DFT results

Within LDA, WMoGe₂Si₂ (space group P4mm, tetragonal) is found to have a volume of 13.8 Å³ per atom.

CaCAs2 (space group R-3m) was studied in PBEsol, where its volume equals 29.3 Å³ per atom.

strontium digermanide (SrGe₂) (space group P6/mmm, hexagonal) was studied in r2SCAN, where its volume equals 25.6 Å³ per atom. Measurements on SrGe2 (P-3m1) find a volume of 25.11 Å³/atom (diffraction).

InGaTe₂ (space group P4/mmm, tetragonal) was studied in PBEsol, where its volume equals 27.0 Å³ per atom.

Within PBEsol, Zr₂Ni (space group I4/mcm, tetragonal) (uniaxially strained by -1.2% along [100]) is found to have a volume of 17.7 Å³ per atom. In experiments on unstrained Zr2Ni (I4/mcm), the volume is 18.47 Å³/atom (diffraction).

Within PBE, cubic perovskite potassium tantalate (-1% (001) biaxial strain) is found to have a volume of 12.6 Å³ per atom. When unstrained KTaO3 (Pm-3m) is measured, the volume is 12.69 Å³/atom (298 K, diffraction).

RuAl2 (space group I4/mmm) was studied in r2SCAN, where its volume equals 13.7 Å³ per atom.

lithium metasilicate (Li₂SiO₃) (space group Cmc2₁, orthorhombic) was studied in PBEsol, where its volume equals 9.8 Å³ per atom. As measured, Li2SiO3 (Cmc21) has a volume of 9.83 Å³/atom (298 K, diffraction).